Simulation summary

crystal & symmetry & system & method & remark & electron band mass [m_0] & experiment \\
\hline
2H-SnS2 & P-3m1 & +1% biaxial strain in the (0001) plane & PBE+D3(BJ) & - & 0.38 & - \\
Cs2GeCl6 & Fm-3m & - & r²SCAN+rVV10 & - & 0.59 & - \\
ordered Ga$_{0.5}$Al$_{0.5}$N & P3m1 & in the InAlN$_2$ lattice & revTPSS & - & 0.14 & - \\
ordered AlAs$_{0.5}$Sb$_{0.5}$ & P-4m2 & under 2 GPa pressure & DFT-r2SCAN & - & 0.21 & - \\
zinc-blende BeS & F-43m & +0.8% uniaxial strain along [111] & DFT-r2SCAN & - & 0.36 & - \\
rutile SnO$_2$ & - & ε$_{biax}$ = +2.25% in the (001) plane, all other strains zero & mBJ & - & 0.28 & unstrained SnO2 (P42/mnm): electron mass = 0.3 m_e (density-of-states) \\
ZnTe & - & - & DFT (LDA) & - & 0.08 & electron mass = 0.122 m_e (cubic) \\
TiSiC$_2$ & P3m1 & uniaxial [11-20] strain of +2.25%, laterally clamped & MS2 & doubtful: the k-points may have missed a band edge, or a crossing of bands & 0.33 & - \\
LiGaS$_2$ & I-42d & - & DFT-r2SCAN & - & 0.37 & - \\
Tl3TaO4 & I-43m & - & r²SCAN+rVV10 & - & 0.43 & - \\
CdS & P6$_3$mc & in the CdSe lattice & DFT-PBEsol & - & 0.10 & unstrained CdS (wurtzite, P63mc): electron mass = 0.21 m_e (300 K) \\
ZnO & - & - & DFT-r2SCAN & - & 0.19 & electron mass = 0.3 m_e \\